Formula  Symmetry  System  Method  Result  lab value
Cd2VO3(PO4)  No. 11  -  r2SCAN+U  Young's modulus (Y) 98 GPa  -
NiTa2Se2S3  No. 36  -  r2SCAN+rVV10  formation energy -0.97 eV atom⁻¹  -
Th2Pd  No. 140  -  r²SCAN  V/N 26.6 Å³/atom  volume 26.48 Å³/atom (diffraction)
HfGa2  No. 141  -  GGA-PBE  net magnetic moment μ 0.00 μB per atom  -
Na3Bi3O8  P2/m  -  r2SCAN+D3  net magnetic moment μ 0.00 μB per atom  -
LiSc7Mg2  No. 187  -  GGA-PBE  maximum atomic magnetic moment μ_max 0.24 μB; volume magnetization μ_0M 0.11 T; magnitude of the spin polarisation of the Fermi-level density of states 9 %; lowest energy among non-FM spin configurations, referenced to FM 0.0 meV per magnetic atom  -
Hf3AuO  Pm-3m  -  GGA-PBE  density 14.54 g/cm3; decomposition energy (negative if stable) 218 meV atom⁻¹; E_coh per atom 6.16 eV atom⁻¹; density of states at the Fermi energy 0.91 per eV per atom  -
Rb2Mo7O22  No. 1  -  r²SCAN  calculated band-gap energy 2.35 eV  -
Ba2MnTcO6  No. 225  -  r2SCAN+U  maximum atomic magnetic moment μ_max 4.17 μB; volume magnetization μ_0M 0.34 T; magnitude of the spin polarisation of the Fermi-level density of states 96 %; lowest energy among non-FM spin configurations, referenced to FM 54 meV per magnetic atom  -
Mn3Fe2F12  No. 177  -  r2SCAN+U  density 2.71 g/cm3; decomposition energy (negative if stable) 106 meV atom⁻¹  -
KMg2AlS4  I-42m  -  r²SCAN  V/N 23.1 Å³/atom  -
LuNiGe2  Immm  -  GGA-PBE  formation energy -0.63 eV atom⁻¹  -
POCl3  P21/c  -  r2SCAN+D4  formation energy -1.25 eV atom⁻¹  POCl3 (phase not stated): formation enthalpy -628.9 kJ/mol (298 K)
Li2VHO2  No. 164  -  r²SCAN  maximum atomic magnetic moment μ_max 1.40 μB; volume magnetization μ_0M 0.00 T; lowest energy among non-FM spin configurations, referenced to FM -79 meV per magnetic atom  -
HfZrFe4  No. 216  -  r²SCAN  formation energy -0.23 eV atom⁻¹  -
Te2Cl  Pnma  -  r2SCAN+rVV10, Reuss's bound at 300 K  Reuss bulk modulus K_R at 300 K (r2SCAN) 17.5 GPa  -
PbSc2O4  Cmcm  -  GGA-PBEsol  net magnetic moment μ 0.00 μB per atom  -
Li2VOF4  No. 63  -  r2SCAN+U  calculated minimum direct band gap 0.98 eV  -
LiMoO2  No. 15  -  r²SCAN  density 6.14 g/cm3; decomposition energy (negative if stable) 116 meV atom⁻¹; E_coh per atom 5.21 eV atom⁻¹  -
LaPd2Si2  No. 139  -  r²SCAN  density 7.41 g/cm3; decomposition energy (negative if stable) -44 meV atom⁻¹; E_coh per atom 5.25 eV atom⁻¹; density of states at the Fermi energy 0.46 per eV per atom  -
La10Ru5Cl4  No. 12  -  r2SCAN+rVV10  net magnetic moment μ 0.00 μB per atom  -
NaSbBr6  R-3  -  r²SCAN  density 4.01 g/cm3; decomposition energy (negative if stable) 37 meV atom⁻¹; E_coh per atom 2.23 eV atom⁻¹  -
BaPb6Ti7O21  No. 99  -  r2SCAN+rVV10  net magnetic moment μ 0.00 μB per atom  -
CsInTe3  P21/c  compare: mixture  RPBE against the same mixture  ΔE_RPBE vs. competing-phase mixture -34 meV atom⁻¹  -